According to MACE-MPA-0 (machine-learned potential), Al2C2HfNb3 (space group P3m1) has a ΔE_f of -0.59 eV per atom.
At the DFT-PBE level, ordered Sc0.5Al0.5N (space group C2/m) (remark: doubtful: it includes the strain energy of another functional's geometry) shows a ΔE_f of -1.48 eV per atom.
At the DFT-PBEsol level, Ni2AgSn2 (space group P3m1) shows a ΔE_f of -0.20 eV per atom.
According to DFT-PBEsol, LiTaO3 (space group Cmcm) has a ΔE_f of -2.59 eV per atom. Experiment gives LiTaO3 (rhombohedral, R3c) a formation enthalpy of -1416 kJ/mol (powder, 298 K, oxide melt solution calorimetry with thermochemical cycle).